With DFT (LDA), we obtain for trigonal Cu4ScGa3O8 (P-3m1, #164) an E_form of -1.79 eV atom⁻¹.

Calculations on monoclinic Zr2TiPdSi4 (Pm, #6) (biaxial ε∥ = +1.2%, (010) plane) with DFT (r2SCAN) yield an a-axis lattice constant of 5.097 Å, a b of 3.669 Å, a unit cell dimension c of 7.296 Å, a ρ of 5.466 g/cm³, an average nearest-neighbor distance ⟨dNN⟩ of 2.514 Å and a smallest first-neighbour distance of zirconium of 2.686 Å.

With DFT-PBEsol, we obtain for Al2O3 (R-3) an average volume per atom of 9.1 Å³ per atom. In experiments on Al2O3 (R-3c), the volume is 8.50 Å³/atom (diffraction).

Calculations on monoclinic ordered W0.25Mo0.75S0.75Te1.25 (Pm, #6) (biaxial ε∥ = +1.6%, (001) plane) with rev-vdW-DF2 yield an average volume per atom of 23.5 Å³ per atom.